Computed values

tetragonal AgGa2Zn5 [No. 139]; DFT-PBEsol; V/N 15.2 Å^3/atom
tetragonal GeK2MgSe4 [No. 121], under biaxial strain of +2.4% in the (110) plane; SevenNet-0 (machine-learned potential); V/N 29.1 Å^3/atom
tetragonal CeO4Sn [No. 123], (001)-plane biaxial strain: -4.5%, cell clamped out of plane; rev-vdW-DF2; elastic strain energy 75.63 meV atom⁻¹; mean in-plane stress σ_∥ (positive = tensile) -23.39 GPa
cassiterite (tin dioxide); DFT (LDA); V/N 11.8 Å^3/atom; vs expt.: volume 11.91 Å³/atom (diffraction)
trigonal CGeNbZr [No. 164]; SG4; heat of formation -0.79 eV atom⁻¹
rhombohedral ordered PtSi0.75Ge0.25 [No. 160]; PET-OMAD-S (machine-learned potential); V/N 15.1 Å^3/atom
SrLaZnIn [F-43m], on the lattice of CaLaZnIn; WC; calculated band gap 0.00 eV
tetragonal Ca2InIrN [No. 123]; HISS; V/N 20.0 Å^3/atom
monoclinic CuIr2Rh2 [No. 8], pressurized to 20 GPa; DFT-r2SCAN; V/N 12.8 Å^3/atom
monoclinic CNRuW3 [No. 5]; r2SCAN+SOC; V/N 12.2 Å^3/atom
tetragonal InNi5P [No. 123]; DFT-PBEsol; density of states within about 0.2 eV of the Fermi energy 0.226 states/eV per atom; Hill-averaged shear modulus G_H 81.77 GPa; VRH-averaged elastic modulus E 215.1 GPa; elastic modulus C11 282.4 GPa; elastic modulus C12 169.2 GPa; elastic modulus C13 135.5 GPa
orthorhombic BiFe2O8Sb [No. 71], +0.8% uniaxial strain parallel to [100]; DFT-HSE06 (remark: without LO-TO splitting); highest-frequency Γ mode without LO–TO splitting 741 cm-1
tetragonal AuCuGa2S4 [No. 82], in the CuAuAl2S4 lattice; DFT-r2SCAN; mean nearest-neighbor separation 2.309 angstrom; Ga-site bond length averaged over the 4 nearest neighbours 2.288 angstrom
orthorhombic ordered In0.4Al0.6As0.6Sb0.4 [No. 44]; DFT-PBEsol; electron effective mass 0.05 m_e
monoclinic Ag2AsBiO6 [No. 5], +2.4% [100] uniaxial strain, lateral dimensions fixed; DFT-PBEsol (remark: without LO-TO splitting); highest-frequency Γ mode without LO–TO splitting 599 cm-1
rhombohedral STeTi [No. 166]; PBEsol+SOC; density of states within about 0.2 eV of the Fermi energy 0.450 states/eV per atom
tetragonal Ag8Al [No. 139]; DFT-PBEsol; V/N 16.5 Å^3/atom
CaC2N2Se2 [C2/c]; DFT-HSE06; calculated band gap 4.04 eV
orthorhombic ordered PbHf0.5Ti0.5O3 [No. 44], pressurized to 4 GPa; DFT-r2SCAN; lowest ω_opt(Γ) (< 0 if imaginary) 39.74 cm-1
tetragonal AgAlZr2 [No. 123], +1.5% uniaxial strain parallel to [110]; DFT-PBEsol; V/N 18.9 Å^3/atom
hexagonal Ge2Ni6Si [No. 189], under biaxial strain of -1% in the (0001) plane; DFT-PBEsol; V/N 11.3 Å^3/atom
trigonal CMo2N2Zr [No. 156], in the Hf2ZrCN2 lattice; TPSS; density of states within about 0.2 eV of the Fermi energy 0.663 states/eV per atom
monoclinic At2Br3Cl3IRb3 [No. 8]; DFT-r2SCAN; lowest ω_opt(Γ) (< 0 if imaginary) 29.08 cm-1; orientationally averaged electronic relative permittivity ε_r,∞ 3.374; orientationally averaged refractive index in the long-wavelength limit 1.837
RbLiF2 [Cmcm]; DFT-HSE06; heat of formation -2.88 eV atom⁻¹